Calculated properties

formula  space group  system  measured  theory  remark  result
MnCrO₄  Cmmm, #65  neutral Mn vacancy, 24-atom simulation cell  -  r²SCAN  -  average DOS within approximately ±0.4 eV of the Fermi level 0.227 states/eV per atom; spin polarisation near the Fermi level -59.49 %; net spin magnetisation per cell 4.949 μ_B; maximum spin magnetic moment on a single atom 2.342 μ_B
B2 KI  -  substitutional Br impurity at the I site, 1/16 substitution  -  GGA-PBEsol  -  unit-cell edge length a 4.211 Å; avg. dopant–NN distance (8 neighbors) 3.582 Å; change in average atomic volume -1.113 %
WTaS₄  P6̄m2, #187  substitutional P impurity at the S site (next to 3 Ta), 6.25% P doping, +1% biaxial strain in the (0001) plane  -  PBE+D3(BJ)  doubtful: the average over energy may be far from the value at the Fermi level itself, and can even change the other way  average DOS within approximately ±0.4 eV of the Fermi level 0.351 states/eV per atom
thortveitite-type Cd₂As₂O₇  C2/m, #12  (110) slab, 5.5 Å thick film  -  MACE-MPA-0 (machine-learned potential)  -  surface energy γ 0.4 J/m2
CdHg3Sb4S8Cl4  Pm  -  -  GGA-PBE  -  Cd–neighbour distance averaged over the 6 closest atoms 2.760 Å; Hg–neighbour distance averaged over the 6 closest atoms 2.857 Å
Sn₂CdBeP₄  I4̄, #82  (100) slab, 11.3 Å thick film  -  r²SCAN  -  calculated direct band gap 1.108 eV
MoWS₄  Cm, #8  -  -  r2SCAN+rVV10  doubtful: it includes the strain energy of another functional's geometry  formation energy per atom -1.0 eV/atom
Ga₆SeS₅  Cm, #8  -  -  PBE+D3(BJ)  -  mean interlayer d-spacing 7.748 Å
Ge₃Si  C2/m, #12  (100) slab, d_slab = 6.5 Å, hydrogen termination  -  r²SCAN  -  E_surf with the bulk solid and H₂ molecules as reference states 0.283 J/m2
cubic GaAs  -  -  volume 22.59 Å³/atom (diffraction)  GGA-PBE  -  volume 24 A^3/atom
r-BN  R3m, #160  -  BN (hexagonal layered, P63/mmc): smallest direct gap 6.36 eV (film, 300 K, photocurrent excitation spectroscopy)  DFT-LDA  -  calculated direct band gap 4.527 eV
TaNbAsP  Imm2  Sn substituting for As, 11.1% Sn  -  r²SCAN  -  average DOS within approximately ±0.4 eV of the Fermi level 0.234 states/eV per atom